Computed values

Ga2TeSe (space group R3m) by revPBE+D3(BJ) → computed band gap 0.31 eV [experiment: GaTe0.5Se0.5 (alloy, monoclinic, C2/m): band gap 1.8 eV (nanostructure, photoluminescence)]
Ti2Sn (space group P63/mmc), -1% biaxial strain in the (0001) plane by TPSS → computed band gap 0.00 eV
Hf2SiGeTe8 (space group Pmmm) by PBEsol → computed band gap 0.00 eV
In4Al2P3Sb3 (space group Cm), (001) biaxial strain, ε_∥ = +3%, ε_⊥ = 0 by PBE+D3(BJ) → computed band gap 0.00 eV
SnTiS4 (tin titanium sulfide) (space group P-4m2) by r2SCAN → computed band gap 0.00 eV
K5CuSe3 (potassium copper selenide) (space group P-62m), (0001) biaxial strain, ε_∥ = +1.5%, ε_⊥ = 0 by PBE → computed band gap 0.60 eV
Sr2TiPbO6 (space group P4/mmm) by HSE06 → computed band gap 1.22 eV
NbW3Se8 (niobium tungsten selenide) (space group Imm2) by r2SCAN → computed band gap 0.00 eV
BrF3 (bromine(III) fluoride) (space group Cmc21) by HSE06@PBE → computed band gap 3.67 eV
In2GaAl3N6 (indium gallium aluminum nitride) (space group Cm), shear strain of +1.5% between the [100] and [010] directions by HSE06@PBE → computed band gap 2.78 eV
InGaAl2P4 (indium gallium aluminum phosphide) (space group P-4m2) by GW (G0W0@PBE) → computed band gap 2.24 eV
L12 Fe3Ge, uniaxial strain ∥ [110]: -1.5% by PBEsol → computed band gap 0.00 eV
ScGe2SbTe5 (space group P3m1), (0001) biaxial strain, ε_∥ = -3%, ε_⊥ = 0 by HSE06 (remark: doubtful: the step to a band edge, which was taken from another method's bands, may not hold here) → computed band gap 0.47 eV
elemental silicon-III, (001) biaxial strain, ε = +1.5% by SCC-DFTB (tight binding) → computed band gap 0.00 eV [experiment: unstrained Si (Ia-3): band gap 0.03 eV (far-infrared transmission)]
SrCaTiSnO6 (space group I-4) by PBEsol → computed band gap 2.85 eV
InGa3P4 (indium gallium phosphide) (space group R3m) by PBE+D3(BJ) → computed band gap 0.97 eV
Sc2YInO6 (scandium yttrium indium oxide) (space group R3), (0001) biaxial strain, ε_∥ = +1.5%, ε_⊥ = 0 by GLLB-SC → computed band gap 6.27 eV
Ge2Sb2Se5 (space group Cm) by WC (remark: doubtful: the gap is so narrow that the bands may be crossed or inverted) → computed band gap 0.10 eV
Si2Ge2SSe7 (space group Cm) by rev-vdW-DF2 → computed band gap 0.00 eV
ScSbSeTe2, sheet by HSE06 → computed band gap 1.32 eV
BaSrTi2O6 (BST 50/50) (space group P4mm) by HSE03 → computed band gap 3.03 eV [experiment: Ba0.5Sr0.5TiO3 (alloy, Pm-3m): optical gap 3.2 eV (film, spin-coated at 8000 rpm on Si, annealed at 850 C, Tauc plot from reflectance)]
BaSrZrSnO6 (space group F-43m) by PBE0 → computed band gap 6.44 eV
low quartz (silicon dioxide) by GW (G0W0@PBE) → computed band gap 8.70 eV [experiment: band gap 9.0 eV (quartz, approximate)]
TiNbCSi (space group R3m) by PBE → computed band gap 0.00 eV
Sb4S3Te3 (space group C2/m), at 3 GPa by PBE+D3(BJ) → computed band gap 0.00 eV
Cs3As (caesium arsenide) (space group Fm-3m), at p = 2 GPa by HSE06@PBE → computed band gap 1.38 eV
CdHgS2 (cadmium mercury sulfide) (space group P-4m2) by HSE06@PBE → computed band gap 1.26 eV
Sr3HfTi2O9 (strontium hafnium titanium oxide) (space group P4/mmm), (110) biaxial strain, ε_∥ = +1.6%, ε_⊥ = 0 by PBEsol → computed band gap 1.66 eV
τ-boride Ta2Co21B6 by rVV10 → computed band gap 0.00 eV
Co4Al3Si (cobalt aluminum silicide) (space group R3) by r2SCAN → computed band gap 0.00 eV
WSi2 (tungsten silicide) (space group Fm-3m) by WC → computed band gap 0.00 eV [experiment: WSi2 (hexagonal, P6222): band gap 0.4 eV (film, thermal gap from intrinsic region above 800 K, metastable phase, sheet resistivity vs temperature)]
RuTaO4 (space group Cmmm) by AM05 → computed band gap 0.00 eV